First-principles data

| crystal | symmetry | case | theory | remark | result | experimental value |
|---|---|---|---|---|---|---|
| two-layer pseudowollastonite (calcium metasilicate) | C2/c, no. 15 | - | evGW0@r²SCAN | - | theoretical largest gap near EF 7.598 eV; theoretical energy separation between the highest filled and lowest empty states 7.598 eV | - |
| CsNiC₂N₂Cl | I4/mmm, no. 139 | copper on the nickel site (next to 4 C), 1 in 4 | DD-r²SCANH | doubtful | theoretical largest gap near EF 4.073 eV; theoretical energy separation between the highest filled and lowest empty states 4.073 eV; net spin magnetic moment per cell 5 Bohr magnetons | - |
| stannite Cu2CdSnSe4 | I-42m | Si substituting for Sn, 20% Si | DFT (PBEsol) | - | theoretical largest gap near EF 0.249 eV; theoretical energy separation between the highest filled and lowest empty states 0.000 eV | undoped Cu2CdSnSe4 (stannite, I-42m): band gap = 0.94 eV (direct) |
| ilmenite nickel titanate | - | - | vdW-DF-cx | not the ground state | theoretical largest gap near EF 0.796 eV; theoretical energy separation between the highest filled and lowest empty states 0.796 eV | - |
| SrAl4O7 | C2/c | - | HISS | - | theoretical largest gap near EF 6.518 eV; theoretical energy separation between the highest filled and lowest empty states 6.518 eV | SrAl4O7 (C2/c): optical gap = 5.11 eV (powder, doped with 15% Dy3+, combustion synthesis, UV absorption) |
| Cs4SSe | R-3m | neutral Cs vacancy (10-fold site), 24-atom cell | HSE06 hybrid DFT | - | theoretical largest gap near EF 2.534 eV; net spin magnetic moment per cell 1 Bohr magnetons; largest local spin magnetic moment μ_spin 0.320 Bohr magnetons | - |
| KNaGeO₃ | Pna2₁, no. 33 | - | vdW-DF | - | theoretical largest gap near EF 3.470 eV; theoretical energy separation between the highest filled and lowest empty states 3.470 eV | - |
| MoInF₆ | R-3, no. 148 | - | vdW-DF-C09 | - | theoretical largest gap near EF 1.047 eV; theoretical energy separation between the highest filled and lowest empty states 1.047 eV | - |
| B₃Si | C2/m, no. 12 | zinc on the boron site (site 4 of 4), 1 in 48 | DD-RSH-CAM | doubtful: a hybrid seldom loses a moment, so this one has probably kept a false state from its start | theoretical largest gap near EF 0.675 eV; theoretical energy separation between the highest filled and lowest empty states 0.000 eV; net spin magnetic moment per cell 0.000 Bohr magnetons; largest local spin magnetic moment μ_spin 0.000 Bohr magnetons | undoped B3Si (Imma): band gap = 2.0 eV (diffuse reflectance) |
| BiSeBr (bismuth selenobromide) | - | neutral bismuth-site vacancy in a sheet, 36-atom cell | DFT (PBEsol) | - | theoretical largest gap near EF 1.410 eV; theoretical energy separation between the highest filled and lowest empty states 0.187 eV | - |
| H₃OBr | - | ultrathin sheet | r2SCAN meta-GGA | - | theoretical largest gap near EF 5.965 eV; theoretical energy separation between the highest filled and lowest empty states 5.965 eV | - |
| Li₂S (lithium sulfide) | Pnma, no. 62 | - | WC | - | theoretical largest gap near EF 3.854 eV; theoretical energy separation between the highest filled and lowest empty states 3.854 eV | - |
| BaInVF₆ | P3m1, no. 156 | neutral native barium interstitial, 27-atom cell | WC | - | theoretical largest gap near EF 1.240 eV; theoretical energy separation between the highest filled and lowest empty states 0.000 eV | - |
| C54 RuAl₂ | - | hafnium on the aluminum site, 1 in 16 | HSE06 hybrid DFT | - | theoretical largest gap near EF 0.541 eV; theoretical energy separation between the highest filled and lowest empty states 0.000 eV | undoped RuAl2 (Fddd): band gap = 0.3 eV (polycrystal, 95% dense, Arrhenius fit of resistivity above 500 K) |
| ZrTiGe₂Te₂ | P4mm, no. 99 | - | LC-ωPBE | doubtful | theoretical largest gap near EF 3.312 eV; theoretical energy separation between the highest filled and lowest empty states 3.312 eV | - |
| Ga₃N₂P | R3, no. 146 | manganese on the gallium site (next to 3 N and 1 P), 1 in 24 | HSE06 hybrid DFT | - | theoretical largest gap near EF 0.662 eV; theoretical energy separation between the highest filled and lowest empty states 0.662 eV; net spin magnetic moment per cell 4 Bohr magnetons; largest local spin magnetic moment μ_spin 3.935 Bohr magnetons | - |
| SrYAuSe₃ | Cmcm, no. 63 | - | MS1 | - | theoretical largest gap near EF 1.439 eV; theoretical energy separation between the highest filled and lowest empty states 1.439 eV | - |
| ScNiF₅ | C2/c, no. 15 | - | HSE06 hybrid DFT | not the ground state | theoretical largest gap near EF 6.057 eV; theoretical energy separation between the highest filled and lowest empty states 6.057 eV; largest local spin magnetic moment μ_spin 1.801 Bohr magnetons | - |
| Ni₂VPO₇ | Cm, no. 8 | gold on the nickel site, 1 in 6 | HSE06 hybrid DFT | - | theoretical largest gap near EF 1.851 eV; theoretical energy separation between the highest filled and lowest empty states 1.851 eV; largest local spin magnetic moment μ_spin 1.771 Bohr magnetons | - |
| In4Ga4P3As5 | Pm | neutral As-on-In antisite (site 4 of 4), 32-atom cell | r2SCAN meta-GGA | - | theoretical largest gap near EF 0.537 eV; theoretical energy separation between the highest filled and lowest empty states 0.537 eV | - |
| GaAl3As4 | Pmm2 | Be substituting for Al (site 1 of 2), 1 in 12 | TPSS | - | theoretical largest gap near EF 1.455 eV; theoretical energy separation between the highest filled and lowest empty states 0.000 eV | undoped Ga0.25Al0.75As (alloy, F-43m): band gap = 2.0 eV (300 K, indirect, Schottky barrier photoresponse) |
| monoclinic gadolinium niobate | - | bismuth on the niobium site, 1 in 4 | HSE06 hybrid DFT | - | theoretical largest gap near EF 3.737 eV; theoretical energy separation between the highest filled and lowest empty states 3.737 eV; net spin magnetic moment per cell 28 Bohr magnetons; largest local spin magnetic moment μ_spin 6.945 Bohr magnetons | GdNbO4 (C2/c): optical gap = 4.93 eV (from a fit that allows for excitons, at an unstated temperature, by diffuse reflectance, on a powder) |
| wurtzite-derived Zn₃MoN₄ | - | oxygen on the nitrogen site (site 2 of 3), 1 in 16 | vdW-DF-cx | - | theoretical largest gap near EF 2.055 eV; theoretical energy separation between the highest filled and lowest empty states 0.000 eV | - |
| HfWO₅ | Cc, no. 9 | tantalum on the tungsten site, 1 in 4 | GW (G0W0 from r²SCAN) | - | theoretical largest gap near EF 2.525 eV; theoretical energy separation between the highest filled and lowest empty states 1.463 eV | - |
| RbLiCrO₄ | P6₃, no. 173 | platinum on the lithium site, 1 in 6 | GW (G0W0 from HSE06) | - | theoretical largest gap near EF 4.020 eV; theoretical energy separation between the highest filled and lowest empty states 4.020 eV | - |
| Cd3SeTe2 | Cm | - | HSE06 hybrid DFT | - | theoretical largest gap near EF 1.359 eV; theoretical energy separation between the highest filled and lowest empty states 1.359 eV | - |
| MgSnPAs | I212121 | Bi substituting for Sn, 1 in 8 | r2SCAN meta-GGA | - | theoretical largest gap near EF 0.417 eV; theoretical energy separation between the highest filled and lowest empty states 0.000 eV | - |
| Fr₂Na₃I₅ | C2/m, no. 12 | magnesium on the sodium site (6-fold site), 1 in 9 | HSE06 hybrid DFT | - | theoretical largest gap near EF 2.859 eV; theoretical energy separation between the highest filled and lowest empty states 0.904 eV; net spin magnetic moment per cell 1 Bohr magnetons | - |
| In6GaP7 | Imm2 | Si substituting for In (site 3 of 3), 1 in 12 | WC | - | theoretical largest gap near EF 0.527 eV; theoretical energy separation between the highest filled and lowest empty states 0.000 eV | - |
| Pt4S3Se5 | - | N substituting for Se (site 4 of 5) in a sheet, 6.67% N | GAM | - | theoretical largest gap near EF 0.792 eV; theoretical energy separation between the highest filled and lowest empty states 0.000 eV | - |
| Ba₂Sn₃S₈ | C2/m, no. 12 | arsenic on the sulfur site (site 2 of 3), 1 in 16 | CAM-B3LYP | - | theoretical largest gap near EF 3.879 eV; theoretical energy separation between the highest filled and lowest empty states 3.879 eV; net spin magnetic moment per cell 1 Bohr magnetons; largest local spin magnetic moment μ_spin 0.419 Bohr magnetons | - |
| In₂S₃ (indium sulfide) | Cm, no. 8 | neutral indium-site vacancy, 35-atom cell | HSE06 hybrid DFT | doubtful | theoretical largest gap near EF 1.022 eV | undoped In2S3 (I41/amd): band gap = 2.1 eV |